First-principles data

formula; symmetry; system; functional; result; experiment
InGa3Al4N2Sb6; No. 8; -; HSE12s; calculated electronic band gap 0.23 eV; -
C8H6N2O2Te4; No. 2; -2% biaxial strain parallel to (010); rVV10; "density of electronic states g(E) within roughly 0.4 eV on either side of the Fermi level 0.098 states/eV per atom; E(ε) − E(0) 1.563 meV per atom; mean in-plane stress σ_∥ (positive = tensile) -0.914 GPa"; -
MnAu5; Pmmn; spins alternating (010) planes; r2SCAN meta-GGA; "density of electronic states g(E) within roughly 0.4 eV on either side of the Fermi level 0.300 states/eV per atom; maximum site-projected spin moment 4.291 Bohr magnetons; ΔE vs. FM start 4.54 meV per Mn atom"; -
Sc3HfN4; Cmmm; -1% uniaxial strain along [001]; r2SCAN meta-GGA; "unit cell dimension a 6.388 Å; b lattice parameter 9.027 Å; c-axis lattice parameter 3.153 Å; theoretical density 6.746 g cm⁻³; average nearest-neighbor distance ⟨d_NN⟩ 2.234 Å; shortest N–neighbor distance in the first coordination shell 2.221 Å"; -
Cd5STe4; No. 166; -; MACE-MPA-0 (machine-learned potential); ΔE_f -0.33 eV/atom; -
CoPt7; No. 225; +2% (001) biaxial strain, out-of-plane dimension fixed; HSE06 hybrid DFT; calculated electronic band gap 0.00 eV; -
Kr; No. 225; -; DFT-LDA; calculated electronic band gap 6.79 eV; Kr (solid): band gap = 11.6 eV (direct)
SnBr3; No. 148; -; r²SCAN+D3(BJ); calculated electronic band gap 2.54 eV; -
Sc3CoIn; No. 194; -2.4% uniaxial deformation along [1-100]; HSE06 hybrid DFT; density of electronic states g(E) within roughly 0.2 eV on either side of the Fermi level 0.630 states/eV per atom; -
stannite-type Cu2CdSiTe4; -; -1.5% biaxial strain parallel to (100); DFT-LDA; calculated lowest direct band-gap energy E_dir 0.393 eV; -
CdSnO3; No. 155; at the lattice parameters of ZnSnO3; r2SCAN meta-GGA; effective mass of electrons 0.24 m₀; -
L10 MnRh; No. 123; at the lattice parameters of VRh; r2SCAN meta-GGA; total magnetic moment per atom 2.01 μ_B/atom; -
InGaAs2; Cmmm; -; mBEEF; density of electronic states g(E) within roughly 0.2 eV on either side of the Fermi level 0.460 states/eV per atom; -
Y2CoCrO6; No. 148; -; r2SCAN meta-GGA; maximum site-projected spin moment 2.332 Bohr magnetons; -
ZrTiO4; No. 113; +2% uniaxial deformation along [001], cell otherwise fixed; HSE06 hybrid DFT; calculated electronic band gap 3.84 eV; unstrained ZrTiO4 (alloy, Pbcn): band gap = 3.65 eV (diffuse reflectance at room temperature)
Lu2S2Te; P-3m1; -; SOGGA; ΔE_f -1.72 eV/atom; -